With PBE, we obtain for the neutral lanthanum vacancy (V_La) in Al2YLaO6 in R32, No. 155 (40-atom host supercell, chemical potentials taken from the elemental phases) a defect formation energy of 12.40 eV.

With PBE, we obtain for Ni2GeSi in P21/m, No. 11 (remark: doubtful: it includes the strain energy of another functional's geometry) an energy of formation of -0.34 eV per atom.

Calculations on the (11-20) surface plane of HfTiCN in R3m, No. 160 (6.3 Å slab) with PBEsol yield a work function of 3.45 eV.

In the lab, RuGe (P213) shows a band gap of 0.15 eV (B20 cubic, ceramic, electrical resistivity). With TPSS, we obtain for B20 RuGe (remark: doubtful: the gap is so narrow that the bands may be crossed or inverted) a calculated band gap of 0.14 eV.

Calculations on a (111)-oriented film of Ag3Au (approximately 10 Å thick, with In on the outermost Ag sites) with PBE (remark: doubtful) yield a density of states within about 0.2 eV of the Fermi level of 0.251 states/eV per atom.

Calculations on a tantalum substitutional on niobium (Ta_Nb) in WNbCN in P3m1, No. 156 (with 11.1% tantalum) with PBE yield a lattice constant a of 2.963 Å, a lattice constant c of 5.574 Å, a mean distance from the doped site to its 6 nearest neighbours of 2.235 Å and a change in volume per atom of 0.015 %.

Calculations on TlCsClI in P4mm, No. 99 with PET-OMat-S (machine-learned potential) yield a bulk modulus of 10 GPa.

Calculations on the (010) surface of TiIrO4 in Cmmm (9.7 Å film) with r²SCAN yield a surface energy of 1.09 J/m².

With PET-OMat-S (machine-learned potential), we obtain for CoNiSi2 in Pmm2 a volume of 11.4 Å³ per atom.

Calculations on the (100) surface of Mg2Hg in Pnma (6.1 Å film) with LDA yield a work function of 3.12 eV.

Calculations on a two-dimensional structure of Pb8SeS7 with HSE06@PBE yield an electron affinity of 2.62 eV.

With WC, we obtain for the (100) surface of Li2BaGa2 in I4/mmm (7.4 Å film) (remark: doubtful) a density of states within about 0.2 eV of the Fermi level of 0.431 states/eV per atom.